## Sc2CuGa3 in P3m1
r²SCAN results
ρ(300 K): 21.5 uOhm cm

## Zn₂La₂PSbO₂ in P4mm
GAM results
atomic volume: 20.7 Å^3/atom

## Sr3Sc2O5Se in P4/mmm
LDA results
remark: doubtful
CBM effective mass: 0.45 m₀

## beta-silicon nitride in P6₃/m, under 9 GPa
GGA-PBEsol results
calculated minimum direct band gap: 4.511 eV
measured: Si3N4 (γ, spinel, Fd-3m) at ambient pressure: band gap 5.05 eV

## PdTa₄ in I4/mmm
optB86b-vdW results
electronic DOS in a window of about ±0.2 eV centered on the Fermi energy: 1.020 states/eV per atom

## Ag₂AuPt in P4mm
GGA-PBEsol results
ΔHf: 0.00 eV per atom

## V₂Nb₂Ta₂AsP₅ in Cm
AM05 results
electronic DOS in a window of about ±0.4 eV centered on the Fermi energy: 0.331 states/eV per atom

## GaInSbAs in Cc
r²SCAN results
highest phonon frequency at q = 0 for the cell used in the calculation: 245.5 1/cm
mixing energy relative to InGaAs₂ and InGaSb₂ in the I4̄2d structure: 14.56 meV/atom

## MoLaO₄ in C2/c
r²SCAN results
speed of sound (longitudinal, polycrystalline): 5.715 km s⁻¹
aggregate shear-wave velocity VS: 2.952 km s⁻¹
θD from the mean sound velocity: 410.7 K

## Na2AgAsTe4 in I-4
BEEF-vdW results
remark: doubtful: the result may have an error that comes from the set-up or the analysis
min. optical phonon freq. at Γ (imag. as negative): -137.7 1/cm

## SnCu₂Sb in R3m
HSE06 results
electronic DOS in a window of about ±0.2 eV centered on the Fermi energy: 0.346 states/eV per atom
average Fermi velocity: 10.67 10⁵ m/s

## wurtzite zinc sulphide in P6₃mc, -2.4% axial strain in the [112̄0] direction
GGA-PBEsol results
strain energy Es: 3.490 meV/atom
uniaxial stress (tension positive): -2.326 GPa

## Ca₂N₂F in C2/c, (001) in-plane biaxial strain of +1%
GGA-PBEsol results
electronic DOS in a window of about ±0.2 eV centered on the Fermi energy: 0.275 states/eV per atom
strain energy Es: 1.130 meV/atom
half-trace of the in-plane stress tensor (compression negative): 1.214 GPa

## SnPbTe₂ in R3m, +2.4% axial strain in the [11̄00] direction
GGA-PBEsol results
min. optical phonon freq. at Γ (imag. as negative): 50.89 1/cm

## N (nitrogen) in P6₃/mmc, +3% axial strain in the [112̄0] direction
HSE06+D3 results
remark: without LO-TO splitting
maximum zone-center phonon frequency (no LO-TO splitting): 2556 1/cm
measured: unstrained N2 (Pa-3): highest zone-centre phonon 2328 cm⁻¹ (Raman)

## SnZnPb₂Te₄ in R3̄m
GGA-PBEsol results
min. optical phonon freq. at Γ (imag. as negative): 20.76 1/cm

## CuAu₇ in Fm3̄m
GGA-PBEsol results
Hill-averaged Poisson ratio: 0.425
speed of sound (longitudinal, polycrystalline): 3.382 km s⁻¹
aggregate shear-wave velocity VS: 1.223 km s⁻¹
θD from the mean sound velocity: 162.7 K

## SnAu₂Cd in Fm3̄m
r²SCAN results
atomic volume: 20.4 Å^3/atom

## MgSrS₂O₈ in R3̄
HSE06 results
calculated bandgap: 8.22 eV

## Ag₂SrSe₂ in P3̄m1
r²SCAN results
remark: without LO-TO splitting
maximum zone-center phonon frequency (no LO-TO splitting): 165 1/cm

## ZnAgAsS₄ in I4̄
GGA-PBEsol results
min. optical phonon freq. at Γ (imag. as negative): 58.54 1/cm
average high-frequency dielectric constant: 8.649
long-wavelength index of refraction (isotropic average): 2.941
signed birefringence (nε − nω): -0.022

## GaInFeMn in Pmmm, (010) in-plane biaxial strain of -2%
optB88-vdW results
electronic DOS in a window of about ±0.2 eV centered on the Fermi energy: 0.695 states/eV per atom
average Fermi velocity: 3.569 10⁵ m/s
spin polarization P close to the Fermi level: -44.89 %
largest single-site spin moment (m_max): 2.766 μ_B
strain energy Es: 8.939 meV/atom
half-trace of the in-plane stress tensor (compression negative): -4.961 GPa

## Li2Ga2STe3 in C2
HSE06 results
remark: doubtful
CBM effective mass: 0.28 m₀

## MoPt in P-6m2
PET-MAD-S 1.6 (machine-learned potential) results
min. optical phonon freq. at Γ (imag. as negative): 140.3 1/cm

## Zn₃Cu₂Nb in P4/mmm
HSE06 results
atomic volume: 14.0 Å^3/atom

## HgCdZn₂S₃Se in Amm2, (100) in-plane biaxial strain of +0.75%
Stillinger-Weber (force field) results
min. optical phonon freq. at Γ (imag. as negative): 60.60 1/cm

## GaAlO3 in R3c
r²SCAN results
atomic volume: 9.1 Å^3/atom

## Fe₂CaO₃ in Immm
GGA-PBEsol results
electronic DOS in a window of about ±0.4 eV centered on the Fermi energy: 0.652 states/eV per atom
spin polarization P close to the Fermi level: -97.44 %
highest phonon frequency at q = 0 for the cell used in the calculation: 492.2 1/cm
largest single-site spin moment (m_max): 3.481 μ_B

## Mg3Zn5O8 in P3m1
HSE06 results
calculated bandgap: 3.09 eV

## AgInTe2 in I-42d, -2.4% biaxial strain in the (100) plane
evGW0@r2SCAN results
calculated bandgap: 0.93 eV
measured: unstrained AgInTe2 (I-42d): band gap 0.99 eV (300 K, indirect, absorption)

## Al₂Au₂SeS₃ in C2, with the lattice vectors of Ag₂Al₂SeS₃
r2SCAN+D4 results
calculated minimum direct band gap: 2.497 eV

## Sn₂AgCo in P3̄m1
PET-OMat-S (machine-learned potential) results
B0: 77 GPa